{"compound": "beta-magnesium arsenide", "method": "PET-MAD-S 1.6 (machine-learned potential)", "mean atomic volume [Å³ per atom]": 21.1, "measured": "Mg3As2 (Pn-3m): volume 22.70 Å³/atom (diffraction)"}
{"compound": "Al3P2As", "space_group": "P3m1", "method": "PBEsol", "mean atomic volume [Å³ per atom]": 21.3}